We ran PBEsol on monoclinic VP4 (No. 15) (biaxially strained by -1.6% in the (100) plane) and found that its mean atomic volume is 15 Å3/atom.
When orthorhombic Zn4CdSe4Te (No. 44) (external pressure of 1.5 GPa) is calculated with r²SCAN+rVV10, the mean atomic volume is 24 Å3/atom.
We ran PBEsol on rhombohedral SnLa2SrO6 (No. 146) (external pressure of 4 GPa) and found that its mean atomic volume is 15 Å3/atom.
We ran LDA on tetragonal Ga7PSb6 (No. 119) and found that its mean atomic volume is 27 Å3/atom.
We ran PBEsol on orthorhombic AlVCdO4 (No. 74) and found that its mean atomic volume is 11 Å3/atom.
We ran LDA on CuTeF6 (Fm-3m) and found that its mean atomic volume is 16 Å3/atom.
We ran TM on monoclinic Rb4SeS5 (No. 8) and found that its mean atomic volume is 30 Å3/atom.
When pyrochlore V2Lu2O7 is calculated with HSE06, the mean atomic volume is 11 Å3/atom.
When tetragonal Pt5ScP (No. 123) is calculated with OFR2, the mean atomic volume is 15 Å3/atom.
We ran PET-OMAD-S (machine-learned potential) on trigonal RuTaN2 (No. 150) and found that its mean atomic volume is 11 Å3/atom.
We ran r²SCAN on orthorhombic In3Zn3Ag3TiZr2 (No. 35) and found that its mean atomic volume is 18 Å3/atom.
When orthorhombic Ta5Sc (No. 65) is calculated with vdW-DF, the mean atomic volume is 19 Å3/atom.
When tetragonal KCs2OBr (No. 123) is calculated with PBEsol, the mean atomic volume is 34 Å3/atom.
When tetragonal NiCoRh4La2B2 (No. 139) is calculated with SevenNet-l3i5 (machine-learned potential), the mean atomic volume is 15 Å3/atom.
We ran rVV10 on SnF2Cl2 (P2/c) (at 4.5 GPa) and found that its mean atomic volume is 18 Å3/atom.
When orthorhombic Co2N (No. 58) (biaxially strained by +1.6% in the (001) plane) is calculated with r²SCAN+rVV10, the mean atomic volume is 9 Å3/atom. When unstrained Co2N (Pnnm) is measured, the volume is 9.52 Å³/atom (diffraction).